Computed values

Na3As in P63/mmc
functional: GGA-PBE
average volume per atom: 25.4 Å^3/atom
experimental value: volume = 25.17 Å³/atom (diffraction)